First-principles data

Crystal, Space group, System, Functional, Remark, Highest optical phonon frequency at Γ [1/cm], expt.
Li2InGaO4, I-4, at 6 GPa, PET-OMat-S+D3(BJ) (machine-learned potential), without LO-TO splitting, 649, -
CsBrF6, R-3m, +0.75% biaxial strain in the (11-20) plane, LDA, without LO-TO splitting, 551, "unstrained CsBrF6 (R-3): highest zone-centre phonon 562 cm⁻¹ (powder, Raman)"
ScZrN2, R-3m, -, PET-MAD-S 1.6 (machine-learned potential), without LO-TO splitting, 582, -
In2Ga4PAs5, Pmm2, -, B3LYP, without LO-TO splitting, 340, -
calcium monotelluride, P63/mmc, -, PBEsol, without LO-TO splitting, 251, -
W4Nb3Mo, Cm, "+1.5% biaxial strain in the (001) plane, other dimensions held", PBEsol, without LO-TO splitting, 265, -
GaAlP2, R3m, +0.75% biaxial strain in the (0001) plane, GFN1-xTB (tight binding), without LO-TO splitting, 362, -
Ag3Cu, Pm-3m, -, vdW-DF3-opt1, without LO-TO splitting, 192, -